First-principles data

LiSr<sub>3</sub>TaO<sub>6</sub> (No. 167) was studied in SevenNet-l3i5 (machine-learned potential), where its cell volume per atom equals 15 Å³/atom.

CdO (No. 129) was studied in DFT (LDA), where its cell volume per atom equals 13 Å³/atom. When CdO (Fm-3m) is measured, the volume is 12.94 Å³/atom (diffraction).

Within DFT (r2SCAN), PdMn (No. 123) is found to have a cell volume per atom of 15 Å³/atom. As measured, PdMn (P4/mmm) has a volume of 14.84 Å³/atom (diffraction).

Within PET-OMat-S (machine-learned potential), Sr<sub>2</sub>MnReBi<sub>4</sub> (No. 119) is found to have a cell volume per atom of 29 Å³/atom.

Within PET-OMat-S (machine-learned potential), wurtzite AlAs (No. 186) is found to have a cell volume per atom of 24 Å³/atom. In experiments on AlAs (F-43m), the volume is 22.67 Å³/atom (diffraction).

Within PET-OMat-S (machine-learned potential), AgCuCd (No. 74) (uniaxial strain ε = -0.75% along [001]) is found to have a cell volume per atom of 17 Å³/atom.

Within DFT (r2SCAN), TaNbO5 (C2/m) (at 2 GPa) is found to have a cell volume per atom of 14 Å³/atom.

Within PBE+D3, wurtzite InN (P63mc) is found to have a cell volume per atom of 16 Å³/atom. In experiments on it, the volume is 15.39 Å³/atom (diffraction).

SrC2N2S2 (C2/c) was studied in DFT (PBEsol), where its cell volume per atom equals 19 Å³/atom. In the lab, it shows a volume of 19.12 Å³/atom (diffraction).

Within DFT (PBE), Y<sub>3</sub>GaC (No. 221) is found to have a cell volume per atom of 23 Å³/atom.

AlB2-type NbB<sub>2</sub> was studied in DFT (PBE), where its cell volume per atom equals 9 Å³/atom.

Within BLYP, TiMoCN (No. 160) is found to have a cell volume per atom of 10 Å³/atom.

Within DFT (PBE), Mg2ZnN2 (I4/mmm) is found to have a cell volume per atom of 12 Å³/atom.

Sr<sub>2</sub>CaO<sub>3</sub> (No. 164) (+1.2% (0001) biaxial strain) was studied in rigid-ion Morse (force field), where its cell volume per atom equals 16 Å³/atom.

Hf<sub>4</sub>ZnSi (No. 97) (uniaxial strain ε = -2% along [110]) was studied in PET-OMAD-S (machine-learned potential), where its cell volume per atom equals 18 Å³/atom.

Within DFT (LDA), SbBP<sub>2</sub> (No. 156) is found to have a cell volume per atom of 17 Å³/atom.

Fe (No. 225) was studied in DFT (LDA), where its cell volume per atom equals 10 Å³/atom. When it is measured, the volume is 11.58 Å³/atom (diffraction).

Within PET-OMat-S (machine-learned potential), Au3Ag2Cu2Al2 (P3m1) (at 4.5 GPa) is found to have a cell volume per atom of 15 Å³/atom.

SnSiO<sub>4</sub> (No. 14) was studied in rigid-ion Morse (force field), where its cell volume per atom equals 10 Å³/atom.

LiSi<sub>2</sub> (No. 164) was studied in DFT (PBE), where its cell volume per atom equals 18 Å³/atom.

Si<sub>3</sub>Ge<sub>5</sub> (No. 215) was studied in DFT (PBE), where its cell volume per atom equals 22 Å³/atom.

Within DFT (LDA), PtNiSi<sub>2</sub> (No. 31) (-0.8% (001) biaxial strain) is found to have a cell volume per atom of 13 Å³/atom.

Hg<sub>4</sub>MgSeTe<sub>4</sub> (No. 82) (uniaxial strain ε = +1.5% along [110]) was studied in DFT (PBE), where its cell volume per atom equals 35 Å³/atom.

Within DFT (PBE), DyTiCo<sub>11</sub> (No. 44) is found to have a cell volume per atom of 12 Å³/atom.

rock-salt CsBr (Fm-3m) (at 3 GPa) was studied in SCAN, where its cell volume per atom equals 41 Å³/atom.

GaAlAs<sub>2</sub> (No. 156) (-1.6% (0001) biaxial strain) was studied in DFT (PBE), where its cell volume per atom equals 23 Å³/atom.

Within DFT (LDA), Pt<sub>2</sub>PdNiSi<sub>4</sub> (No. 6) (-0.5% (010) biaxial strain) is found to have a cell volume per atom of 14 Å³/atom.

Within PBE+D3(BJ), SnMoS<sub>4</sub> (No. 187) (at 1.5 GPa) is found to have a cell volume per atom of 19 Å³/atom.

Within GFN1-xTB (tight binding), Ga<sub>5</sub>InN<sub>6</sub> (No. 156) (+0.5% (0001) biaxial strain) is found to have a cell volume per atom of 14 Å³/atom.

Within DFT (PBE), ZrSiGe<sub>2</sub> (No. 38) is found to have a cell volume per atom of 21 Å³/atom.

LaScAl<sub>2</sub>O<sub>6</sub> (No. 146) was studied in DFT (PBE), where its cell volume per atom equals 11 Å³/atom.

Within DFT (PBEsol), HfTa2NbO8 (Imm2) (-1% uniaxial strain along [010]) is found to have a cell volume per atom of 12 Å³/atom.